DFT results

At the DFT (PBEsol) level, Ag3Cd (P63/mmc) shows a formation energy per atom of -0.06 eV atom⁻¹. At the r2SCAN+D3(BJ) level, ThSe3 (thorium triselenide) (#11) shows an average electron effective mass of 0.44 m₀. At the DFT (r2SCAN) level, Ga incorporated on the Si sublattice in hR3-calcium disilicide (1 out of 32) shows a N(E) within ~0.4 eV of EF of 0.142 states/eV per atom. At the revPBE level, P incorporated on the Si sublattice in Ge5Si (#156) (1 out of 4) (remark: doubtful) shows a total spin magnetic moment of the cell of 0.315 μ_B and a highest spin magnetic moment among all atomic sites of 0.065 μ_B. At the rigid-ion Morse (force field) level, ordered Zr0.5Ti0.5O2 (#51) shows a volume per atom of 13.0 A^3/atom. At the DFT (r2SCAN) level, ordered CdS0.5Se0.5 (#8) shows a mean nearest-neighbour (NN) distance of sulfur for a coordination number of 4 of 2.564 Å. Experimentally, CsPbBr3 (Pm-3m) has a volume of 40.45 Å³/atom (diffraction). According to DFT (PBEsol), cubic caesium lead bromide (#221) has a volume per atom of 40.5 A^3/atom. At the PBE0@PBE level, the (110) surface of InAlN2 (I-42d) (8.3 Å film) shows an EA of 3.76 eV.